DFT results

formula; space group; system; functional; volume [Å3/atom]; experiment
CdSnGe2O7; C2, monoclinic; -1% uniaxial strain along [100]; DFT (PBEsol); 12.9; -
Li4GeS3O; Cmc21, orthorhombic; -; DFT (PBE); 16.5; -
K3CO3F; R-3c, rhombohedral; -; DFT (PBE); 17.0; volume = 16.27 Å³/atom (diffraction)
SiO2; I41/amd, tetragonal; -; LAK; 8.6; SiO2 (P3221): volume = 12.56 Å³/atom (298 K, diffraction)